Experiment gives unstrained MnNi3 (Pm-3m) a volume of 11.60 Å³/atom (diffraction). MACE-MPA-0 (machine-learned potential) predicts that MnNi3 [Pm-3m] (+0.8% biaxial strain in the (110) plane) has an atomic volume of 11.6 Å³/atom.
DFT-r2SCAN predicts that PtNi4Al5 [P4/mmm] has an atomic volume of 12.3 Å³/atom.
DFT-PBE predicts that Sn2Pb4Se3Te3 [Cm] has an atomic volume of 32.7 Å³/atom.
LAK predicts that Si2CGe [P-4m2] (+2% uniaxial strain along [110], other dimensions held) has a strain energy of 4.270 meV/atom and an applied uniaxial stress (σ > 0 for tension) of 4.543 GPa.
PET-OMat-S (machine-learned potential) predicts that double perovskite K2AgSbCl6 has an atomic volume of 30.6 Å³/atom.
DFT-PBE predicts that SnSiO4 [P21] (on the lattice of GeSiO4) has a mean NN distance of 1.747 angstrom and a ⟨dNN⟩ (Sn site, 4-fold coordination) of 1.959 angstrom.
Measurements on Ru2FeSn (Fm-3m) find a volume of 14.91 Å³/atom (diffraction). DFT-r2SCAN predicts that Ru2FeSn [Fm-3m] has an atomic volume of 14.8 Å³/atom.
rSCAN predicts that TiWN2 [P-6m2] (at 4 GPa) has a calculated band gap Eg of 0.00 eV.
DFT (LDA) gives a sheet of ZnGeBr5Cl an ionization potential of 7.17 eV.
DFT-PBE gives MnAl2Te4 [Fmm2] (-2.4% biaxial strain in the (001) plane) (remark: doubtful) a harmonic mean of the directional hole effective masses of 0.346 mₑ.
PBE+D3(BJ) predicts that AgAlO2 [R3m] (at 4.5 GPa) has a harmonic mean of the directional hole effective masses of 1.226 mₑ.
SevenNet-l3i5 (machine-learned potential) gives LaFeO2S [P4/mmm] a G_VRH of 45.40 GPa, a Young's modulus (Voigt–Reuss–Hill average) of 119.1 GPa, an elastic constant C11 of 228.5 GPa, an elastic constant C12 of 153.5 GPa, an elastic constant C13 of 40.27 GPa and an elastic constant C33 of 124.5 GPa.
DFT-r2SCAN gives Ca2LaCP [P4mm] (+1.5% biaxial strain in the (001) plane) a relative change in the (001) interplanar spacing of -1.693 %.
In experiments on unstrained SiC (R3m), the volume is 10.33 Å³/atom (diffraction). DFT-PBEsol predicts that 4H-SiC (+0.5% biaxial strain in the (10-10) plane) has an atomic volume of 10.4 Å³/atom.
DFT-PBEsol gives Sn4S5Se3 [Cm] a lattice parameter a of 12.84 angstrom, a lattice parameter b of 7.420 angstrom, a unit-cell parameter c of 7.473 angstrom, a crystal density of 4.958 g cm⁻³, a mean NN distance of 2.607 angstrom and a conventional-cell β of 124.9 degrees.
DFT-HSE06 predicts that a freestanding sheet of ScGeBiSe4 (remark: doubtful) has an ionization potential of 6.64 eV.
DFT-PBEsol gives ZrRuSi [P-62m] (at 12 GPa) (remark: doubtful) a density of states within about 0.2 eV of the Fermi energy of 0.426 states/eV per atom.
DFT-r2SCAN gives Pd6GeSi2 [P-62m] (+0.5% uniaxial strain along [11-20]) a mean strain normal to the load axis of -0.225 %.
HSE06@PBE gives InGaSeTe [P3m1] a calculated smallest direct gap of 0.833 eV.
HSE06@PBE gives InGa2Al3P6 [Pm] (+1% biaxial strain in the (010) plane) a calculated band gap Eg of 2.13 eV.
PET-OMAD-S (machine-learned potential) gives Sc3GaC [Pm-3m] a G_VRH of 80.28 GPa, a Young's modulus (Voigt–Reuss–Hill average) of 188.9 GPa, an elastic constant C11 of 222.9 GPa, an elastic constant C12 of 34.60 GPa, an elastic constant C44 of 72.16 GPa and a VRH Poisson's ratio of 0.177.
In experiments on ZnO (P63mc), the volume is 11.90 Å³/atom (293 K, diffraction). SevenNet-l3i5 (machine-learned potential) gives ZnO an atomic volume of 12.4 Å³/atom.
PET-OMAD-S (machine-learned potential) predicts that Ta2CS [R-3m] (remark: without LO-TO splitting) has a highest Γ-point phonon frequency of 694 cm-1.
PBE+D3(BJ) gives a sheet of In8Te2Se5S (-1.5% uniaxial strain in its plane, at right angles to a shortest lattice vector) a calculated smallest direct gap of 1.643 eV.
DFT-PBEsol predicts that Zr3TiN4 [R-3m] (-2% biaxial strain in the (0001) plane) has a lattice parameter a of 3.102 angstrom, a unit-cell parameter c of 31.47 angstrom, a crystal density of 7.174 g cm⁻³, a mean NN distance of 2.206 angstrom, a shortest Zr–neighbor distance in the first coordination shell of 2.244 angstrom and a distance from Zr to its farthest first-shell neighbor of 2.249 angstrom.
DFT-PBE gives WCrGe2Si2 [Amm2] (+1% biaxial strain in the (100) plane) a lattice parameter a of 4.553 angstrom, a lattice parameter b of 4.620 angstrom, a unit-cell parameter c of 8.040 angstrom, a crystal density of 8.587 g cm⁻³, a mean NN distance of 2.596 angstrom and a shortest W–neighbor distance in the first coordination shell of 2.599 angstrom.
DFT-PBEsol predicts that NaLiNb2O6 [R3] (-2% biaxial strain in the (11-20) plane) has a strain energy of 7.062 meV/atom and an avg. in-plane stress (+ = tension) of -4.951 GPa.
WC predicts that Sb2FeGaO6 [R3] has a net spin moment of 0.50 Bohr magnetons per atom.
GLLB-SC predicts that cubic K3Bi [Fm-3m] (+2% uniaxial strain along [110]) has a calculated smallest direct gap of 1.778 eV.
PET-MAD-S 1.6+D3(BJ) (machine-learned potential) predicts that monoclinic ZrO2 (-1.5% biaxial strain in the (001) plane) has a strain energy of 6.586 meV/atom and an avg. in-plane stress (+ = tension) of -6.046 GPa.
DFT-PBE predicts that Mn2PtNi [Cmmm] (remark: doubtful: it includes the strain energy of another functional's geometry) has an enthalpy of formation of -0.17 eV per atom.
As measured, ScPdSb (F-43m) has a band gap of 0.23 eV. r2SCANh gives half-Heusler ScPdSb [F-43m] a calculated band gap Eg of 0.66 eV.